Crystal, Space group, Theory, Remark, ΔEf [eV per atom], measured
ordered Sn₀.₅Si₀.₅S₂, C2, PBEsol+D3, doubtful: it relaxed to a cell whose proportions differ from the given one's by over 8%, -0.56, -
Cd₃PbS₄, R3m, r2SCAN, -, -0.69, -
geversite (PtSb₂), -, PW91, doubtful: it includes the strain energy of another functional's geometry, -0.38, "formation enthalpy = -161 kJ/mol (at 298 K, by direct synthesis calorimetry)"
NiAg₂GeO₄, Pc, PBE+U, -, -1.17, -
LuPb2NbO6, P4/mmm, revTPSS, doubtful: it includes the strain energy of another functional's geometry, -2.17, -
Cu₂Pt₂Co₃, I4/mmm, PBE, -, -0.05, -
ZnCuO2, P4mm, MACE-MPA-0 (machine-learned potential), doubtful: it includes the strain energy of another functional's geometry, -0.86, -
NiPt₂HfSi₄, Pm, LDA, doubtful: it includes the strain energy of another functional's geometry, -0.55, -